Simulation summary

Crystal  Space group  Case  Theory  Remark  Calculated band gap [eV]  expt.
hexagonal delafossite ScCuO$_2$  -  +0.75% axial strain in the [0001] direction  DFT-HSE06  -  3.7  unstrained ScCuO2 (phase not stated): optical gap = 3.3 eV
Hg7O3Cl2  Pbcm  +1% biaxial strain in the (001) plane  DSH+SOC  -  2.2  -
MgTaCo4Ga2  P4/mmm  -  revTPSS  -  0.0  -
NbWS$_3$Se  P3m1, No. 156  -  DFT-PBEsol  -  0.0  -
CsGaBr$_6$  P1, No. 1  -  evGW0@r2SCAN  -  5.4  -
Al2SeS  P-6m2  -  DFT (LDA)  -  1.0  -
C$_4$O$_2$S$_4$  P2$_1$/c, No. 14  -  HSE06+D3  -  3.6  -
MnO  R3m, No. 160  -  DFT-r2SCAN  not the ground state  0.0  MnO (Fm-3m): band gap = 3.9 eV
PbAl2O4  P21/m  -  EV93  -  3.1  -
B2 BaS  -  pressure: 1.5 GPa  PBEsol+D3(BJ)  -  1.2  BaS (Fm-3m) at ambient pressure: band gap = 3.81 eV (an indirect gap, at an unstated temperature)
Cr$_6$InSi  Pm-3, No. 200  (001) biaxial strain, ε$_∥$ = +2%, ε$_⊥$ = 0  DFT (LDA)  -  0.0  -
CdGa4As4Se  R3m  +1% uniaxial strain along [11-20]  DFT-PBEsol  -  0.2  -
FeCo2Ni9  P4/mmm  at 8 GPa  DFT (LDA)  -  0.0  -
MgMoN2  P63/mmc  +1% uniaxial strain along [11-20], other dimensions held  PBEsol0  -  2.0  -
beta-SnSe  Cmcm  +2% uniaxial strain along [001]  HSE06@PBE  -  0.5  unstrained SnSe (Pnma): band gap = 0.9 eV (indirect)
Mo$_4$Fe  I4/m, No. 87  -  r2SCAN-L  -  0.0  -
CaF2-type FeSi$_2$  -  +0.5% isotropic strain within the (111) plane  MS2  -  0.0  unstrained FeSi2 (β, Cmce): band gap = 0.85 eV (direct, approximate)
hexagonal Y$_2$O$_3$  P-3m1, No. 164  -2% axial strain in the [11-20] direction  DFT-HSE06  -  5.8  unstrained Y2O3 (Ia-3): band gap = 5.6 eV (approximate value)
chalcopyrite ZnSiP$_2$  I-42d, No. 122  -2.4% isotropic strain within the (110) plane  DFT-r2SCAN  -  1.2  unstrained ZnSiP2 (I-42d): band gap = 2.2 eV (approximate value)
Ga$_2$Al$_3$P$_5$  Cm, No. 8  +1.5% axial strain in the [100] direction  r2SCAN0  -  3.0  -
HfSn4S4Se6  P3m1  -  HSE12  -  1.5  -
Ba$_2$ZnSn  Imm2, No. 44  -  HSE12s+SOC  -  0.0  -
ZnGa$_2$GeO$_6$  P-3m1, No. 164  -  HSE06+D3(BJ)  -  0.9  -
gray As  R-3m  at 1 GPa  HSE12s  -  0.0  As (amorphous) at ambient pressure: band gap = 1.18 eV (300 K)
ZrTiO$_4$  I4$_1$md, No. 109  pressure: 12 GPa  DFT-PBEsol  -  2.4  ZrTiO4 (alloy, Pbcn) at ambient pressure: band gap = 3.65 eV (diffuse reflectance at room temperature)
C$_4$H$_5$N$_3$O$_2$  P1, No. 1  +2% axial strain in the [010] direction  HSE06+D3  -  3.4  -
orthorhombic Ta$_3$N$_5$  -  -3% axial strain in the [100] direction  DFT (LDA)  -  1.2  -
Al$_2$SSe$_2$  I4$_1$md, No. 109  pressure: 1 GPa  DFT-HSE06  -  3.5  -
NaHCl$_2$  Pnnm, No. 58  -  TASK  -  8.9  -
SrPdO$_3$  P6$_3$/mmc, No. 194  in the SrNiO$_3$ lattice  DFT-PBEsol  -  0.7  -
LiGe$_2$P$_3$  Imm2, No. 44  -  DFT-PBEsol  doubtful: it relaxed to a cell whose proportions differ from the given one's by over 8%  0.1  -
CH$_3$F$_2$NOS  P-1, No. 2  -  HSE06+D3(BJ)  -  6.7  -